First-principles data

[DFT (r2SCAN)] Cd5ZnSe4Te2 (space group Cm): lattice parameter a = 16.21 Å, length of lattice vector b = 4.381 Å, unit-cell edge length c = 10.45 Å
[DFT (r2SCAN)] SrP4 (space group P-1): lattice parameter a = 5.329 Å, length of lattice vector b = 6.074 Å, unit-cell edge length c = 7.937 Å
[DFT (r2SCAN)] SnZrS3 (space group Pnma): lattice parameter a = 9.458 Å, length of lattice vector b = 3.742 Å, unit-cell edge length c = 14.09 Å, ρ_calc = 4.078 g/cm^3, mean nearest-neighbour distance = 2.568 Å, average distance from Zr to its 6 nearest neighbors = 2.575 Å [expt.: a = 9.188, b = 3.717, c = 13.839 Å (diffraction, on the paper's own axes), density 4.302 g/cm³ (orthorhombic, calculated from X-ray cell)]
[DFT (r2SCAN)] Ba5V5O14 (space group P-3m1), Mo substituting for V (site 2 of 3), 1 in 5: lattice parameter a = 5.816 Å, unit-cell edge length c = 11.97 Å, doped-site bond distance d_avg, averaged over the 6 nearest neighbours = 2.076 Å, volume change per atom = 1.022 %
[hybrid DFT (HSE06)] BeMg3S4 (space group I-42m): lattice parameter a = 5.473 Å, unit-cell edge length c = 10.82 Å, ρ_calc = 2.153 g/cm^3, mean nearest-neighbour distance = 2.254 Å, average distance from Be to its 4 nearest neighbors = 2.141 Å
[DFT (r2SCAN)] Ga3Al2N2P3 (space group Cm): lattice parameter a = 11.95 Å, length of lattice vector b = 3.561 Å, unit-cell edge length c = 8.742 Å
[DFT (r2SCAN)] Zr3SnO8 (space group P-43m), Hf dopant on a Zr site, substituted fraction x = 1/12: lattice parameter a = 5.126 Å, doped-site bond distance d_avg, averaged over the 8 nearest neighbours = 2.210 Å, volume change per atom = -0.147 %
[DFT (r2SCAN)] Zr5Ni4Al (space group P4/m), V substituting for Zr (4-fold site), 1 in 15: lattice parameter a = 7.164 Å, unit-cell edge length c = 3.269 Å, doped-site bond distance d_avg, averaged over the 4 nearest neighbours = 2.799 Å, volume change per atom = -1.324 %
[DFT (r2SCAN)] Zr2Pd9Cu (space group P4/mmm): lattice parameter a = 3.966 Å, unit-cell edge length c = 11.78 Å
[DFT-PBEsol] CoAu5, thin film exposing the (101) face, slab thickness ca. 11 Å, Miller indices {331} referred to the underlying cubic lattice: lattice parameter a = 2.860 Å, length of lattice vector b = 12.07 Å, mean nearest-neighbour distance = 2.645 Å, out-of-plane distance between the outermost atoms = 10.06 Å
[DFT (r2SCAN)] SnSb3 (space group R-3m): lattice parameter a = 8.594 Å, unit-cell edge length c = 11.63 Å, ρ_calc = 6.483 g/cm^3, mean nearest-neighbour distance = 2.889 Å, shortest interatomic contact = 2.859 Å
[DFT (r2SCAN)] Ag5Cu4 (space group I4/mmm): lattice parameter a = 2.856 Å, unit-cell edge length c = 32.45 Å
[DFT (r2SCAN)] BeTe (space group P42/mnm): lattice parameter a = 6.883 Å, unit-cell edge length c = 4.012 Å
[DFT-PBEsol] BaCuSF, thin film exposing the (100) face, ~8 Å thick: lattice parameter a = 4.035 Å, length of lattice vector b = 8.961 Å, mean nearest-neighbour distance = 2.386 Å, out-of-plane distance between the outermost atoms = 6.609 Å
[DFT (r2SCAN)] TiNi4Cu (space group F-43m), Mo dopant on a Ti site, substituted fraction x = 1/4: lattice parameter a = 6.522 Å, doped-site bond distance d_avg, averaged over the 16 nearest neighbours = 2.727 Å, volume change per atom = -0.245 %
[DFT (r2SCAN)] Cd6SSe5 (space group Cmmm): lattice parameter a = 5.649 Å, length of lattice vector b = 16.95 Å, unit-cell edge length c = 5.650 Å